DFT results

Sr₃Ti₂VO₉ (C2/m, No. 12); HSE; computed band gap: 2.1 eV
YbAlO3 (Pnma); HSE; computed band gap: 4.6 eV [measured: optical gap 5.0 eV (295 K, optical absorption edge)]